First-principles data

Q: What does HSE06@PBE give for T2-MgAl2C2 (space group P-3m1) (at 8 GPa)?
A: The calculated smallest direct gap is 3.925 eV.

Q: What does HSE06@PBE give for 3C-carborundum?
A: The calculated smallest direct gap is 5.772 eV.
Experimentally, it has a smallest direct gap of 6.0 eV (3C, 298 K).

Task: estimate the HSE06@PBE result for hexagonal lanthanum(III) oxide (pressure: 4 GPa).
Answer: calculated smallest direct gap 5.774 eV
Measurements on La2O3 (C-form, Ia-3) find an optical gap of 5.6 eV (film, onset of strong absorption, UV absorption edge).

Task: estimate the PBE result for β-Si3N4 (space group P63/m) (started as P63/m).
Answer: calculated smallest direct gap 4.542 eV
Experiment gives Si3N4 (cubic spinel, Fd-3m) a band gap of 4.8 eV (powder, soft X-ray absorption and emission spectroscopy).